Hf$_2$Ni$_4$AlSi$_3$ [P$\bar{4}$m2] by r²SCAN → CIE 1976 lightness 72, a* 0.00, b* coordinate in CIELAB colour space 1, CIE 1976 a,b chroma 1
SrMoF$_6$ [P$\bar{1}$] by HSE06 → largest absolute integrated magnetization in any Mo atomic sphere 1.09 μ_B
Hf$_2$GaN [R3m] by r²SCAN → ε″ (interband, 3 eV) 14, ε″ (interband, 5 eV) 6.9
Fe$_9$Ir$_3$B$_4$ [Pm], recoil-free γ-ray resonance absorption by iridium-193 by r²SCAN → site-averaged isomer shift δ$_{IS}$ (rel. to Ir metal) 0.05 mm/s
Cs$_2$Ag$_2$ZrSe$_4$ [C222] by r²SCAN+rVV10 → ⟨V$_{Bader}$⟩(Cs) 37.4 Å³, ⟨V$_{Bader}$⟩(Ag) 23.3 Å³, ⟨V$_{Bader}$⟩(Zr) 14.9 Å³, ⟨V$_{Bader}$⟩(Se) 36.0 Å³
Gd5In3O [I4/mcm] by r²SCAN → per-atom electron population of the occupied Gd(5d) states 1.9, normalized first moment of the occupied Gd 5d projected density of states about E$_F$ -1.80 eV, per-atom electron population of the occupied Gd(4f) states 7.0, normalized first moment of the occupied Gd 4f projected density of states about E$_F$ -5.56 eV, per-atom electron population of the occupied In(5s) states 1.2, normalized first moment of the occupied In 5s projected density of states about E$_F$ -5.34 eV
CeMnI$_6$ [P$\bar{3}$1m] by r²SCAN+U+rVV10 → principal EFG component V$_{zz}$ at the Mn site -0.43 ×10²¹ V/m², η$_Q$(Mn) 0.00, absolute value of eQV_zz/h at the manganese nucleus 3.40 MHz, highest nuclear quadrupole resonance frequency of manganese 1.02 MHz, principal EFG component V$_{zz}$ at the I site -18.8 ×10²¹ V/m², η$_Q$(I) 0.91
K$_2$PbHgI$_6$ [P1] by r²SCAN+rVV10 → V/N 43.9 Å³/atom
TaW [Imma] by r²SCAN → ΔH$_f$ -0.11 eV/atom
YSc$_2$PtAu$_2$In$_3$ [Amm2] by r²SCAN → 450 nm reflectance 45 %, 550 nm reflectance 54 %, 633 nm reflectance 53 %, 650 nm reflectance 53 %
Ca$_5$Mg$_4$Zn [P4/mmm] by r²SCAN → per-atom electron population of the occupied Zn(3d) states 10, normalized first moment of the occupied Zn 3d projected density of states about E$_F$ -7.11 eV
AlHS [Pnnm] by r²SCAN+rVV10 → m*$_{DOS}$,h 1.6 m0, valence-band effective DOS at 300 K 5.2e+19 per cm³, ΔE(VB1–VB2) 0.28 eV
Ca$_3$Au$_9$Ga$_2$ [Pnnm] by r²SCAN → distance between the nearest gold and gallium atoms 2.49 Å, Au–Au nearest-neighbor distance 2.77 Å, distance between the nearest calcium and gold atoms 3.10 Å
lanthanum hypophosphite [P$\bar{1}$] by r²SCAN + spin-orbit coupling → valence-band spin-splitting energy 0.00 meV, k-linear spin-splitting coefficient of the valence band 0.00 eV Å, spin-splitting energy ΔE (CB) 0.00 meV, conduction-band spin-splitting coefficient α 0.00 eV Å
YbAuIn$_2$ [Cmcm] by r²SCAN → V/N 23.2 Å³/atom; vs experimental value: volume 23.16 Å³/atom (diffraction)
Ca$_6$SeS$_5$ [C2/m] by r²SCAN → principal EFG component V$_{zz}$ at the Se site -0.118 ×10²¹ V/m², η$_Q$(Se) 0.15